When AlZn2Cu (space group Pmmn) is calculated with MACE-MPA-0 (machine-learned potential), the Hill-averaged shear modulus GH is 27.37 GPa, the Young's modulus (Voigt–Reuss–Hill average) is 74.07 GPa, the Hill-averaged Poisson ratio is 0.353, the polycrystalline longitudinal elastic wave velocity vl is 4.274 km s⁻¹, the S-wave velocity of the polycrystalline material is 2.035 km s⁻¹ and the elastic-constant Debye temperature TD is 283.4 K. When Co7Nb2 (space group C2/m) is calculated with PET-OMat-S (machine-learned potential) (remark: doubtful), the Hill-averaged shear modulus GH is 66.90 GPa, the Young's modulus (Voigt–Reuss–Hill average) is 179.3 GPa, the Hill-averaged Poisson ratio is 0.340, the polycrystalline longitudinal elastic wave velocity vl is 5.503 km s⁻¹, the S-wave velocity of the polycrystalline material is 2.709 km s⁻¹ and the elastic-constant Debye temperature TD is 394.4 K. We ran PET-OMat-S (machine-learned potential) on GaZnMg (space group P-6m2) and found that its Hill-averaged shear modulus GH is 17.10 GPa, its Young's modulus (Voigt–Reuss–Hill average) is 46.69 GPa, its elastic stiffness coefficient c11 is 87.82 GPa, its elastic stiffness coefficient c12 is 49.78 GPa, its elastic stiffness coefficient c13 is 41.45 GPa and its elastic stiffness coefficient c33 is 80.68 GPa. When AlB2-type tantalum diboride (space group P6/mmm) is calculated with MACE-MPA-0 (machine-learned potential), the Hill-averaged shear modulus GH is 221.8 GPa, the Young's modulus (Voigt–Reuss–Hill average) is 508.9 GPa, the elastic stiffness coefficient c11 is 566.0 GPa, the elastic stiffness coefficient c12 is 61.86 GPa, the elastic stiffness coefficient c13 is 154.5 GPa and the elastic stiffness coefficient c33 is 324.4 GPa. In experiments on TaB2 (P6/mmm), the shear modulus is 228 GPa (powder) and the Young's modulus is 550 GPa. We ran SevenNet-0+D3(BJ) (machine-learned potential) on BiInPd2Ti2 (space group I-42d) and found that its Hill-averaged shear modulus GH is 11.78 GPa, its Young's modulus (Voigt–Reuss–Hill average) is 34.21 GPa, its elastic stiffness coefficient c11 is 148.3 GPa, its elastic stiffness coefficient c12 is 105.2 GPa, its elastic stiffness coefficient c13 is 104.2 GPa and its elastic stiffness coefficient c33 is 152.0 GPa. We ran PET-OMat-S+D3(BJ) (machine-learned potential) on ordered CuInTe0.5Se0.5S (space group P1) and found that its Hill-averaged shear modulus GH is 20.45 GPa, its Young's modulus (Voigt–Reuss–Hill average) is 55.12 GPa, its highest Γ-point phonon frequency of the simulation cell is 324.9 cm-1, its mixing enthalpy with respect to P1 CuInSeS and P1 CuInTeS is 3.928 meV/atom, its Hill-averaged Poisson ratio is 0.348 and its polycrystalline longitudinal elastic wave velocity vl is 3.998 km s⁻¹. We ran PET-OMat-S (machine-learned potential) on PdLaGe2 (space group Cmcm) and found that its Hill-averaged shear modulus GH is 33.50 GPa, its Young's modulus (Voigt–Reuss–Hill average) is 88.77 GPa, its Hill-averaged Poisson ratio is 0.325, its polycrystalline longitudinal elastic wave velocity vl is 4.136 km s⁻¹, its S-wave velocity of the polycrystalline material is 2.107 km s⁻¹ and its elastic-constant Debye temperature TD is 252.8 K. We ran SevenNet-l3i5 (machine-learned potential) on W12AlNb2 (space group I4/m) and found that its Hill-averaged shear modulus GH is 76.56 GPa, its Young's modulus (Voigt–Reuss–Hill average) is 210.7 GPa, its elastic stiffness coefficient c11 is 387.8 GPa, its elastic stiffness coefficient c12 is 226.7 GPa, its elastic stiffness coefficient c13 is 235.8 GPa and its elastic stiffness coefficient c33 is 377.2 GPa. When BiSnIn2Au2 (space group Cm) is calculated with PET-MAD-S 1.6 (machine-learned potential), the Hill-averaged shear modulus GH is 9.14 GPa, the Young's modulus (Voigt–Reuss–Hill average) is 26.16 GPa, the Hill-averaged Poisson ratio is 0.431, the polycrystalline longitudinal elastic wave velocity vl is 2.680 km s⁻¹, the S-wave velocity of the polycrystalline material is 0.935 km s⁻¹ and the elastic-constant Debye temperature TD is 108.0 K. We ran PET-MAD-S 1.6 (machine-learned potential) on Cu5Au4Pt (space group P4/mmm) and found that its Hill-averaged shear modulus GH is 40.14 GPa, its Young's modulus (Voigt–Reuss–Hill average) is 110.0 GPa, its elastic stiffness coefficient c11 is 191.7 GPa, its elastic stiffness coefficient c12 is 112.8 GPa, its elastic stiffness coefficient c13 is 129.0 GPa and its elastic stiffness coefficient c33 is 153.3 GPa. When ordered Cd0.6Hg0.4S0.4Se0.6 (space group R3m) is calculated with MACE-MPA-0+D3(BJ) (machine-learned potential), the Hill-averaged shear modulus GH is 10.89 GPa, the Young's modulus (Voigt–Reuss–Hill average) is 30.39 GPa, the elastic stiffness coefficient c11 is 68.04 GPa, the elastic stiffness coefficient c12 is 40.58 GPa, the elastic stiffness coefficient c13 is 36.71 GPa and the elastic stiffness coefficient c33 is 73.07 GPa. We ran PBEsol0 on HgLi2Br4 (space group I-4) and found that its Hill-averaged shear modulus GH is 5.37 GPa, its Young's modulus (Voigt–Reuss–Hill average) is 14.12 GPa, its elastic stiffness coefficient c11 is 16.56 GPa, its elastic stiffness coefficient c12 is 12.00 GPa, its elastic stiffness coefficient c13 is 10.18 GPa and its elastic stiffness coefficient c33 is 16.30 GPa. When ordered Al0.5In0.5VO4 (space group C2/m) is calculated with MACE-MPA-0 (machine-learned potential), the Hill-averaged shear modulus GH is 50.14 GPa, the Young's modulus (Voigt–Reuss–Hill average) is 126.3 GPa, the highest Γ-point phonon frequency of the simulation cell is 907.9 cm-1, the mixing enthalpy with respect to Cmcm InVO4 and Cmcm AlVO4 is 0.834 meV/atom, the Hill-averaged Poisson ratio is 0.260 and the polycrystalline longitudinal elastic wave velocity vl is 6.216 km s⁻¹. We ran MACE-MPA-0 (machine-learned potential) on ScY2N3 (space group Immm) and found that its Hill-averaged shear modulus GH is 132.6 GPa, its Young's modulus (Voigt–Reuss–Hill average) is 316.2 GPa, its Hill-averaged Poisson ratio is 0.192, its polycrystalline longitudinal elastic wave velocity vl is 8.079 km s⁻¹, its S-wave velocity of the polycrystalline material is 4.987 km s⁻¹ and its elastic-constant Debye temperature TD is 683.8 K. When HfPd4In3 (space group I4/mmm) is calculated with SevenNet-0 (machine-learned potential) (remark: doubtful: it relaxed to a cell whose proportions differ from the given one's by over 8%), the Hill-averaged shear modulus GH is 18.68 GPa, the Young's modulus (Voigt–Reuss–Hill average) is 53.44 GPa, the elastic stiffness coefficient c11 is 157.0 GPa, the elastic stiffness coefficient c12 is 96.49 GPa, the elastic stiffness coefficient c13 is 136.2 GPa and the elastic stiffness coefficient c33 is 164.9 GPa. When Na2Ge2BiSbTe6 (space group Cm) is calculated with PET-MAD-S 1.6 (machine-learned potential), the Hill-averaged shear modulus GH is 19.68 GPa, the Young's modulus (Voigt–Reuss–Hill average) is 49.00 GPa, the highest Γ-point phonon frequency of the simulation cell is 166.6 cm-1, the mixing enthalpy with respect to P3m1 NaGeBiTe3 and P3m1 NaGeSbTe3 is 0.181 meV/atom, the Hill-averaged Poisson ratio is 0.245 and the polycrystalline longitudinal elastic wave velocity vl is 3.163 km s⁻¹. We ran PET-MAD-S 1.6 (machine-learned potential) on Sc5YSiSe3S2 (space group Cm) and found that its Hill-averaged shear modulus GH is 53.31 GPa, its Young's modulus (Voigt–Reuss–Hill average) is 131.4 GPa, its highest Γ-point phonon frequency of the simulation cell is 380.7 cm-1, its Hill-averaged Poisson ratio is 0.233, its polycrystalline longitudinal elastic wave velocity vl is 5.892 km s⁻¹ and its S-wave velocity of the polycrystalline material is 3.478 km s⁻¹. When Ba2Ca7 (space group P-31m) is calculated with PET-OMat-S (machine-learned potential), the Hill-averaged shear modulus GH is 5.67 GPa, the Young's modulus (Voigt–Reuss–Hill average) is 14.95 GPa, the elastic stiffness coefficient c11 is 25.83 GPa, the elastic stiffness coefficient c12 is 9.17 GPa, the elastic stiffness coefficient c13 is 5.64 GPa and the elastic stiffness coefficient c33 is 30.32 GPa. When Y2C3N6 (space group C2/m) is calculated with PBEsol, the Hill-averaged shear modulus GH is 45.71 GPa, the Young's modulus (Voigt–Reuss–Hill average) is 120.3 GPa, the Hill-averaged Poisson ratio is 0.316, the polycrystalline longitudinal elastic wave velocity vl is 6.865 km s⁻¹, the S-wave velocity of the polycrystalline material is 3.560 km s⁻¹ and the elastic-constant Debye temperature TD is 511.6 K. We ran PET-OMat-S (machine-learned potential) on Nb2VGe6 (space group C222) and found that its Hill-averaged shear modulus GH is 88.72 GPa, its Young's modulus (Voigt–Reuss–Hill average) is 219.4 GPa, its highest Γ-point phonon frequency of the simulation cell is 261.0 cm-1, its Hill-averaged Poisson ratio is 0.236, its polycrystalline longitudinal elastic wave velocity vl is 5.760 km s⁻¹ and its S-wave velocity of the polycrystalline material is 3.384 km s⁻¹. We ran PET-OMat-S (machine-learned potential) on ordered In0.125Ga0.875 (space group I4/mmm) (remark: doubtful: it relaxed to a cell whose proportions differ from the given one's by over 8%) and found that its Hill-averaged shear modulus GH is 11.84 GPa, its Young's modulus (Voigt–Reuss–Hill average) is 32.70 GPa, its elastic stiffness coefficient c11 is 94.77 GPa, its elastic stiffness coefficient c12 is 55.87 GPa, its elastic stiffness coefficient c13 is 9.72 GPa and its elastic stiffness coefficient c33 is 83.66 GPa. We ran HSE06 on TaBaSbO6 (space group P312) and found that its Hill-averaged shear modulus GH is 40.83 GPa, its Young's modulus (Voigt–Reuss–Hill average) is 107.1 GPa, its mixing enthalpy with respect to P-31m BaTa2O6 and P-31m BaSb2O6 is 34.80 meV/atom, its Hill-averaged Poisson ratio is 0.312, its polycrystalline longitudinal elastic wave velocity vl is 4.881 km s⁻¹ and its S-wave velocity of the polycrystalline material is 2.554 km s⁻¹. We ran SevenNet-0 (machine-learned potential) on Sc2Ba2O2Te3 (space group C2/m) and found that its Hill-averaged shear modulus GH is 17.11 GPa, its Young's modulus (Voigt–Reuss–Hill average) is 44.04 GPa, its highest Γ-point phonon frequency of the simulation cell is 658.5 cm-1, its Hill-averaged Poisson ratio is 0.287, its polycrystalline longitudinal elastic wave velocity vl is 3.280 km s⁻¹ and its S-wave velocity of the polycrystalline material is 1.794 km s⁻¹. When ordered Al0.5In0.5N (space group P4/mmm) is calculated with SevenNet-0 (machine-learned potential), the Hill-averaged shear modulus GH is 104.7 GPa, the Young's modulus (Voigt–Reuss–Hill average) is 274.0 GPa, the mixing enthalpy with respect to Fm-3m InN and Fm-3m AlN is 291.8 meV/atom, the Hill-averaged Poisson ratio is 0.309, the polycrystalline longitudinal elastic wave velocity vl is 7.767 km s⁻¹ and the S-wave velocity of the polycrystalline material is 4.085 km s⁻¹.